{"formula": "Pd2Ge", "sg": "P63/mmc", "case": "at 10 GPa", "xc": "PBEsol", "computed band gap [eV]": 0.00}
{"formula": "CaCd2S3", "sg": "Cmmm", "xc": "PBEsol", "average volume per atom [Å³/atom]": 23.5}
{"formula": "SrPtZnGa", "sg": "R3m", "xc": "PBE", "average volume per atom [Å³/atom]": 23.2}
{"formula": "Ge₃Sb₂Se₃Te₃", "sg": "C2/m, #12", "xc": "LDA", "enthalpy of formation [eV/atom]": -0.08}
{"formula": "TaFeSr₂O₆", "sg": "P4/mmm, #123", "case": "-0.8% uniaxial strain along [100]", "xc": "r2SCAN", "c [Å]": 8.120, "density [g/cm^3]": 6.663, "mean nearest-neighbor separation [Å]": 2.103, "minimum first-shell coordination distance d_min of O [Å]": 1.960, "d_max from O to its first coordination shell [Å]": 2.100, "mean transverse strain ε_trans [%]": 0.199}
{"formula": "YKS₂", "sg": "R3̄m, #166", "case": "+3% biaxial strain in the (0001) plane, other dimensions held", "xc": "PBE", "computed band gap [eV]": 2.52, "measured": "YKS2 (R-3m): band gap = 4.01 eV (doped, band edge in photoluminescence excitation)"}
{"formula": "Ni6GaSn", "sg": "P-6m2", "case": "+1.2% biaxial strain in the (0001) plane", "xc": "PBEsol", "remark": "doubtful", "density of states within about 0.2 eV of the Fermi energy [states/eV per atom]": 0.820}
{"formula": "AlCo₈Mo₃", "sg": "R3m, #160", "xc": "PBE", "enthalpy of formation [eV/atom]": -0.02}
{"formula": "ferroelectric orthorhombic zirconium oxide", "case": "+2.4% uniaxial strain along [100]", "xc": "LDA", "average volume per atom [Å³/atom]": 11.1, "measured": "unstrained ZrO2 (Pca21): volume = 11.28 Å³/atom (diffraction)"}
{"formula": "Co₂LaEuGe₄", "sg": "Immm, #71", "xc": "PBE+U", "magnetization M [μB per atom]": 0.85}
{"formula": "Hf3S4Se2", "case": "sheet", "xc": "PBE", "valence band maximum below the vacuum level [eV]": 5.84}
{"formula": "B₂NP", "sg": "Pmm2, #25", "case": "at 0.5 GPa", "xc": "GFN1-xTB (tight binding)", "electron effective mass m* [mₑ]": 0.56}
{"formula": "CoTi", "sg": "Pm-3m", "xc": "rSCAN", "density of states within about 0.2 eV of the Fermi energy [states/eV per atom]": 0.614, "mean magnitude of the group velocity on the Fermi surface [10⁵ m/s]": 4.328}
{"formula": "Al₃ScN₄", "sg": "Pm3̄m, #221", "case": "at 12 GPa", "xc": "PW91", "average volume per atom [Å³/atom]": 8.9}
{"formula": "SnTiBa₂Se₆", "sg": "P4/mmm, #123", "xc": "SevenNet-l3i5 (machine-learned potential)", "remark": "without LO-TO splitting", "maximum zone-center phonon frequency (no LO-TO splitting) [cm^-1]": 233}
{"formula": "Ti2HfCN2", "sg": "P3m1", "xc": "PET-OMAD-S (machine-learned potential)", "C44 [GPa]": 191.7}
{"formula": "Pt₂CoFeB₄", "sg": "Pm, #6", "case": "-1.6% biaxial strain in the (100) plane", "xc": "LDA", "d_max from B to its first coordination shell [Å]": 2.236, "perpendicular strain ε⊥ along the (100) normal [%]": 1.441}
{"formula": "NbTaO₅", "sg": "Pmc2₁, #26", "case": "+1.5% uniaxial strain along [010]", "xc": "AM05", "remark": "doubtful", "electron effective mass m* [mₑ]": 1.05}
{"formula": "Bi₂AlGa", "sg": "P4̄m2, #115", "xc": "SevenNet-0 (machine-learned potential)", "frequency of the lowest Γ-point optical mode (negative values denote imaginary frequencies) [cm^-1]": 47.90}
{"formula": "MgZnO2", "sg": "Pmma", "xc": "PBE+D3(BJ)", "frequency of the lowest Γ-point optical mode (negative values denote imaginary frequencies) [cm^-1]": 71.96, "average ε∞": 3.751}
{"formula": "rhombohedral LaAlO3", "sg": "R-3c", "xc": "PBEsol", "remark": "doubtful", "direction-averaged hole mass mh (harmonic mean) [mₑ]": 1.604}
{"formula": "Zn₄S₂SeTe", "sg": "P3m1, #156", "case": "P3m1 order with 40% unlike pairs", "xc": "LDA", "remark": "doubtful: it includes the strain energy of another functional's geometry", "E_rel (reference: P3m1 ordering, 20% unlike pairs) [meV/atom]": 0.694}
{"formula": "HfNbTi2Si4", "sg": "Pmmm", "case": "at 2.5 GPa", "xc": "r2SCAN", "lattice parameter a [Å]": 3.630, "unit cell dimension b [Å]": 4.455, "c [Å]": 7.553, "density [g/cm^3]": 6.518, "mean nearest-neighbor separation [Å]": 2.593}
{"formula": "HfZrO4", "sg": "Cmmm", "case": "+1.6% uniaxial strain along [001]", "xc": "HSE06@PBE", "computed band gap [eV]": 5.66}
{"formula": "Cs2CrCl4", "sg": "I4/mmm", "xc": "SevenNet-l3i5 (machine-learned potential)", "average volume per atom [Å³/atom]": 32.5}
{"formula": "TiFe₂BaO₆", "sg": "R3, #146", "xc": "HSEsol", "computed band gap [eV]": 3.06}
{"formula": "orthorhombic iron disulphide", "case": "-1.5% biaxial strain in the (001) plane", "xc": "LDA", "strain energy Es [meV/atom]": 8.151, "mean biaxial stress (tension positive) [GPa]": -6.599}
{"formula": "SiSn", "sg": "I4̄m2, #119", "xc": "r2SCAN", "density of states within about 0.2 eV of the Fermi energy [states/eV per atom]": 0.376, "mean magnitude of the group velocity on the Fermi surface [10⁵ m/s]": 12.89}
{"formula": "aurous bromide", "sg": "P4₂/ncm, #138", "case": "-1.2% biaxial strain in the (001) plane", "xc": "HSE06", "computed smallest valence-to-conduction band gap at the same k-point [eV]": 2.149}
{"formula": "Al₂YLuO₆", "sg": "P4/mmm, #123", "case": "at 3 GPa", "xc": "PBEsol", "average volume per atom [Å³/atom]": 9.8}
{"formula": "Hf2Zr3CN4", "sg": "I4mm", "case": "+1% uniaxial strain along [110]", "xc": "PBE", "average volume per atom [Å³/atom]": 12.2}
{"formula": "CrVO4", "sg": "Cmmm", "case": "started as Cmmm", "xc": "LDA", "density of states within about 0.2 eV of the Fermi energy [states/eV per atom]": 0.382, "spin polarisation near the Fermi level [%]": 92.23, "maximum local spin moment [Bohr magnetons]": 2.128, "measured": "CrVO4 (CrVO4 type, Cmcm): ordered moment = 2.1 μB (for Cr, neutron diffraction)"}